Task: estimate the EAM (force field) result for monoclinic Pt$_5$Au [P2/m].
Answer: volume 15.4 Å³ per atom

Q: What does DFT (r2SCAN) give for NaInCl4 [I-4] (remark: doubtful)?
A: The hole mass (harmonic mean over directions) is 2.579 m_e.

Task: estimate the hybrid DFT (HSE06) result for Al3PAs2 [Imm2] (-3% biaxial strain in the (001) plane).
Answer: calculated smallest direct gap 2.212 eV

Task: estimate the hybrid DFT (HSE06) result for Y2Cu2Sn [P2/m].
Answer: density of states within about 0.4 eV of the Fermi level 0.552 states/eV per atom

Task: estimate the DFT (r2SCAN) result for tetragonal LaCu$_2$BiO$_2$Se$_2$ [P4mm].
Answer: energy of formation -1.47 eV per atom

Q: What does PET-OMAD-S (machine-learned potential) give for monoclinic BaCO$_3$ (remark: without LO-TO splitting)?
A: The top optical phonon is 1407 cm⁻¹.
In experiments on BaCO3 (Pnma), the highest zone-centre phonon is 1520 cm⁻¹ (unpolarised Raman).

Task: estimate the PET-OMat-S (machine-learned potential) result for orthorhombic In$_2$Ga$_2$P$_3$Sb [Cmm2].
Answer: volume 25.8 Å³ per atom

Q: What does DFT-LDA give for In2O3 [R-3]?
A: The volume is 13.0 Å³ per atom.
When In2O3 (R-3c) is measured, the volume is 12.61 Å³/atom (diffraction).

Task: estimate the hybrid DFT (HSE06) result for TiNiSb [F-43m].
Answer: energy of formation -0.60 eV per atom

Task: estimate the PET-MAD-S 1.6 (machine-learned potential) result for tetragonal Sn$_3$Ge$_5$ [P$\bar{4}$m2] (biaxially strained by +1.5% in the (110) plane, cell otherwise fixed) (remark: without LO-TO splitting).
Answer: top optical phonon 245 cm⁻¹

Q: What does DFT (r2SCAN) give for rhombohedral BaPd$_4$O$_8$ [R$\bar{3}$m] (using the BaNi$_4$O$_8$ cell parameters)?
A: The mean distance to the nearest neighbour is 2.019 Å and the mean distance from the Pd site to its 6 nearest neighbours is 2.020 Å.

Q: What does MS-PBEl give for rhombohedral CdGaSbSe [R3m] (-3% (0001) biaxial strain)?
A: The energy relative to the unstrained cell is 16.39 meV/atom and the mean in-plane stress, positive in tension is -3.106 GPa.

Task: estimate the DFT (r2SCAN) result for orthorhombic Y$_2$CoRu$_3$P$_4$ [C222] (+1% (001) biaxial strain).
Answer: density of states within about 0.2 eV of the Fermi level 0.477 states/eV per atom, energy relative to the unstrained cell 3.272 meV/atom and mean in-plane stress, positive in tension 3.391 GPa

Task: estimate the DFT (PBEsol) result for orthorhombic CsPSSe$_2$ [Immm].
Answer: elastic Debye temperature 120.4 K

Q: What does QSGW give for trigonal NaTlS [P3m1]?
A: The calculated band gap is 2.92 eV.

Q: What does hybrid DFT (HSE06) give for tetragonal CaAgGeSi$_2$ [I4mm] (remark: doubtful: it includes the strain energy of another functional's geometry)?
A: The energy of formation is -0.08 eV per atom.

Task: estimate the SCAN+rVV10 result for ScCu4Zn [F-43m].
Answer: volume 13.2 Å³ per atom

Task: estimate the hybrid DFT (HSE06) result for monoclinic ZnTa$_2$O$_6$ [C2/m] (remark: doubtful: it includes the strain energy of another functional's geometry).
Answer: energy of formation -2.57 eV per atom

Q: What does DFT (r2SCAN) give for rhombohedral Mg$_3$Cu$_4$S$_5$Se$_2$ [R3m]?
A: The density of states within about 0.4 eV of the Fermi level is 0.706 states/eV per atom.

Task: estimate the hybrid DFT (HSE06) result for rhombohedral BiInS$_2$ [R3m].
Answer: calculated band gap 0.57 eV

Q: What does optB88-vdW give for hexagonal Ti$_3$Co$_2$Ir$_3$ [P$\bar{6}$2m] (-2.4% [0001] uniaxial strain)?
A: The density of states within about 0.2 eV of the Fermi level is 0.959 states/eV per atom.

Q: What does LDA (VWN) give for rhombohedral Sn$_2$ZrSe$_6$ [R$\bar{3}$] (-2.4% (0001) biaxial strain) (remark: doubtful: the gap is so narrow that the bands may be crossed or inverted)?
A: The calculated smallest direct gap is 0.440 eV.

Q: What does WC give for face-centered cubic Ag (-1% [110] uniaxial strain)?
A: The density of states within about 0.2 eV of the Fermi level is 0.258 states/eV per atom, the mean Fermi velocity is 14.50 10⁵ m/s, the Drude plasma energy (mean over directions) is 9.319 eV, the resistivity times mean free path, ρλ (mean over directions) is 8.364 10⁻¹⁶ Ω m², the energy relative to the unstrained cell is 0.300 meV/atom and the uniaxial stress, positive in tension is -0.963 GPa.
When unstrained Ag (Fm-3m) is measured, the plasma energy is 9.1 eV (Drude model parameter).

Q: What does sX-LDA give for monoclinic Cu$_5$Bi [C2/m]?
A: The density of states within about 0.2 eV of the Fermi level is 0.193 states/eV per atom.